Compound & Symmetry & System & Functional & Mean atomic volume [Å^3/atom] & experiment \\
\hline
K3Cl2Br & P-6m2 & - & PBE+D3(BJ) & 32.4 & - \\
ScLaCuO4 & I4mm & - & DFT-PBEsol & 11.9 & - \\
TiW2ZrSi4 & Pmm2 & - & DFT-PBEsol & 15.5 & - \\
Fe4ZrSr & F-43m & under 16 GPa pressure & MACE-MPA-0 (machine-learned potential) & 14.3 & - \\
BiIn2Pd2 & P3m1 & - & DFT-PBEsol & 21.5 & - \\
ordered PbSi0.5Ge1.5 & Cm & uniaxially strained by +1.2% along [001] & DFT (LDA) & 26.2 & - \\
Bi3Sb2Te5 & R-3m & under 1.5 GPa pressure & PET-OMat-S (machine-learned potential) & 31.0 & - \\
FeB-type titanium monosilicide & Pnma & - & PET-OMat-S (machine-learned potential) & 14.9 & - \\
AgSrAs & P6_3/mmc & - & MACE-MPA-0 (machine-learned potential) & 25.5 & volume = 24.55 Å³/atom (diffraction) \\
PbZr2SiO8 & I-4 & - & DFT-PBE & 11.3 & - \\
CrTaN2 & P3m1 & - & DFT-PBE & 11.8 & - \\
In3Ni2 & P-3m1 & biaxially strained by -1% in the (0001) plane & DFT (LDA) & 16.7 & unstrained In3Ni2 (P-3m1): volume = 17.65 Å³/atom (diffraction) \\
Mg3SnZr2O9 & Cmmm & at 12 GPa & DFT-PBEsol & 12.2 & - \\
ReO3-type tungstic oxide & - & biaxially strained by +0.5% in the (001) plane & rSCAN & 13.9 & unstrained WO3 (P21/c): volume = 13.22 Å³/atom (diffraction) \\
ordered Hf0.5Ti0.5N & Pmmn & biaxially strained by -0.75% in the (001) plane & PET-OMAD-S (machine-learned potential) & 10.3 & - \\
Zr2GeSiO8 & I-4 & - & MACE-MPA-0 (machine-learned potential) & 10.6 & - \\